Computed values

compound; symmetry; method; volume [Å3/atom]; experimental value
CaLa2Te4; P2/m; r2SCAN+rVV10; 37.8; -
Mg₇Hg₄Zn₄SnS₁₆; I4̄; r2SCANh; 23.1; -
MgHfF6; Fm-3m; r2SCAN; 15.7; -
Fe6Co; R-3m; r2SCAN+rVV10; 11.4; -
K₂SnTe₃; Cmce; HSE06; 37.3; volume 36.01 Å³/atom (170 K, diffraction)
HgSnBi₂; Pmmn; r2SCAN+rVV10; 29.1; -
AgAuTeS₃; P2₁/m; r2SCAN; 23.3; -
Lu3SbO7; Cmcm; r2SCAN+rVV10; 12.5; -
Sc2InSe4; Cmcm; r2SCAN; 23.8; -
Nb₄O₅; P4₂/nmc; r2SCAN; 11.9; volume 11.83 Å³/atom (diffraction)
RhSiTe; Pbca; r2SCAN; 19.1; -
MgAlO(PO₄); P2₁/c; r2SCAN; 12.4; -